Computed values

crystal	space group	system	theory	remark	result	experiment
10H-SiC	P3m1	at 5 GPa	r2SCAN	-	change in volume -2.090 %	-
Ni	Fm-3m	-	PBEsol	-	volume 10 Å³/atom	volume 10.94 Å³/atom (diffraction)
SnC7	P-43m	-	GFN1-xTB (tight binding)	-	mean electron mass 0.43 m_e	-
BaNi<sub>2</sub>P<sub>2</sub>	No. 139	biaxial ε<sub>∥</sub> = +1%, (001) plane	PBEsol+SOC	-	density of states within about 0.2 eV of the Fermi level 0.730 states/eV per atom	-
ordered MoS<sub>1.5</sub>Se<sub>0.5</sub>	No. 187	P-6m2 ordering, 15% unlike pairs	PBE+D3(BJ)	-	energy relative to the P3m1 order 2.307 meV/atom	-
K<sub>4</sub>Pd<sub>3</sub>AuPb<sub>4</sub>	No. 21	-	r2SCAN	-	density of states within about 0.4 eV of the Fermi level 0.351 states/eV per atom	-
AgFeF<sub>4</sub>	No. 65	-1.5% [100] uniaxial strain	PBE+U	-	volume 15 Å³/atom	-
half-Heusler YbNiSb	-	biaxial ε<sub>∥</sub> = -1.2%, (001) plane	SevenNet-l3i5 (machine-learned potential)	-	volume 21 Å³/atom	unstrained YbNiSb (F-43m): volume 20.23 Å³/atom (diffraction)
Li<sub>6</sub>S<sub>2</sub>HI	No. 5	biaxial ε<sub>∥</sub> = -1.5%, (001) plane	PBEsol	-	volume 18 Å³/atom	-
β-indium monoselenide	-	-	LDA	doubtful: the gap is so narrow that the bands may be inverted	mean electron mass 0.06 m_e	InSe (phase not stated): electron mass 0.143 m_e
LiI	P63mc	-	PBE+D3	-	theoretical smallest direct gap 4.491 eV	LiI (P63mc): optical gap 6.12 eV (film, exciton spectrum)
TiWVC<sub>2</sub>	No. 160	biaxial ε<sub>∥</sub> = +3.6%, (0001) plane	r2SCAN	-	density of states within about 0.2 eV of the Fermi level 0.385 states/eV per atom; energy relative to the unstrained cell 41.12 meV/atom; mean in-plane stress, positive in tension 15.82 GPa	-